Q: What does DD-r2SCANH give for triclinic B2 C1 O6 Sc1 (P-1)?
A: The theoretical band gap is 6.56 eV.

Q: What does HSE06 give for orthorhombic Cs1 Se3 Ta1 (Pna21)?
A: The theoretical band gap is 0.49 eV.

Q: What does r2SCAN+U+rVV10 give for MoOCl4 (I4) (no spin)?
A: The theoretical band gap is 1.53 eV.

Q: What does r2SCAN+U+rVV10 give for tetragonal Cl7 Tl1 W2 (P42/mmc)?
A: The theoretical band gap is 1.95 eV.

Q: What does r2SCAN+rVV10 give for monoclinic C8 Cs1 P1 (P21/m)?
A: The theoretical band gap is 0.56 eV.

Task: estimate the r²SCAN result for Na2CdGeO4 (Pmn21).
Answer: theoretical band gap 2.57 eV

Task: estimate the r2SCAN+D4 result for rhombohedral Pt1 Te1 (R-3m).
Answer: theoretical band gap 0.00 eV
In the lab, Pt1 Te1 (R-3m) shows a band gap of 0 eV (a metal, no gap).

Q: What does r²SCAN give for orthorhombic Co3 Ge5 Y2 (Ibam)?
A: The theoretical band gap is 0.00 eV.

Task: estimate the HSE06 result for orthorhombic LaYO3.
Answer: theoretical band gap 6.32 eV

Q: What does HSE06 give for orthorhombic Cu1 Te4 Tl1 (P212121)?
A: The theoretical band gap is 0.65 eV.

Q: What does PBE give for tetragonal Ba4 Hf3 O10 (I4/mmm)?
A: The theoretical band gap is 3.62 eV.

Q: What does PBE give for L12 TiIr3 (Pm-3m)?
A: The theoretical band gap is 0.00 eV.